Computed values

| compound | symmetry | expt. | functional | remark | maximum zone-center phonon frequency (no LO-TO splitting) [1/cm] |
|---|---|---|---|---|---|
| K₂NbO₃(OH) | Cc | - | r²SCAN | without LO-TO splitting | 3571 |
| Bi2O2S | I4/mmm | - | r²SCAN+rVV10 | without LO-TO splitting | 465 |
| ordered Ba₀.₅Sr₀.₅ThN₂ | P-6m2 | - | r²SCAN+rVV10 | without LO-TO splitting | 506 |
| LiAlS₂ | Pna2₁ | - | r²SCAN+rVV10 | without LO-TO splitting | 477 |
| SmBiB2O6 | P-1 | - | r²SCAN | without LO-TO splitting | 1162 |
| LiPbSCl | P4/mmm | - | r²SCAN | without LO-TO splitting | 172 |
| LiSrN | P4₂/mmc | - | r²SCAN+rVV10 | without LO-TO splitting | 619 |
| monoclinic Rb₂KLuF₆ | - | - | r²SCAN | without LO-TO splitting | 482 |
| Li₃TlCl₆ | C2 | - | r²SCAN+rVV10 | without LO-TO splitting | 321 |
| Rb7CaLu6F27 | Immm | - | r²SCAN | without LO-TO splitting | 545 |
| CsTlO₂ | R-3m | - | r²SCAN | without LO-TO splitting | 412 |
| NbVO₅ | Pmn2₁ | - | r²SCAN+D4 | without LO-TO splitting | 995 |
| Rb₂PtS₂ | Immm | - | r²SCAN+rVV10 | without LO-TO splitting | 353 |
| 1T-ZrS₂ | P-3m1 | highest zone-centre phonon 334 cm⁻¹ (1T trigonal, 300 K, micro-Raman spectroscopy) | r²SCAN | without LO-TO splitting | 327 |
| Sr₃O(O₂)₂ | C2/m | - | r²SCAN | without LO-TO splitting | 959 |
| RuOsGe2Si | Pbcn | - | r²SCAN+rVV10 | without LO-TO splitting | 471 |
| tetragonal CsN₃ | I4/mcm | highest zone-centre phonon 2022 cm⁻¹ (azide antisymmetric stretch (nu3), infrared active) | r²SCAN | without LO-TO splitting | 2089 |
| MgSO₄ | Cmcm | MgSO4 (Pnma): highest zone-centre phonon 1256 cm⁻¹ (powder, Raman spectroscopy) | r²SCAN | without LO-TO splitting | 1276 |
| Na₂PoTe | Cmcm | - | r²SCAN+rVV10 | without LO-TO splitting | 201 |
| glaserite-type K₃TmV₂O₈ | - | - | r²SCAN | without LO-TO splitting | 966 |
| LiPO₃ | Ama2 | - | r²SCAN+rVV10 | without LO-TO splitting | 1267 |
| half-Heusler ZrPtSn | - | - | r²SCAN | without LO-TO splitting | 191 |
| WSI | F-43m | - | r²SCAN | without LO-TO splitting | 435 |
| VO₂(ClO₂) | Cc | - | r²SCAN+rVV10 | without LO-TO splitting | 937 |
| Ruddlesden-Popper Sr₂TiO₄ | I4/mmm | highest zone-centre phonon 578 cm⁻¹ (powder, Raman) | r²SCAN | without LO-TO splitting | 564 |
| CdAs2O6 | P-31m | - | r²SCAN | without LO-TO splitting | 753 |
| RbLu₂F₇ | Cccm | - | r²SCAN | without LO-TO splitting | 568 |
| tetragonal BaTiO3 | P4mm | highest zone-centre phonon 519 cm⁻¹ (polycrystal, Raman) | HSE06 | without LO-TO splitting | 585 |
| CdMoTeO6 | P-421m | - | r²SCAN+D4 | without LO-TO splitting | 972 |
| TlAlTe₂ | I4/mcm | - | r²SCAN+rVV10 | without LO-TO splitting | 342 |
| Rb2MoO4 | C2/m | - | r²SCAN | without LO-TO splitting | 906 |
| LiV2O5F | Cm | - | r²SCAN+rVV10 | without LO-TO splitting | 1024 |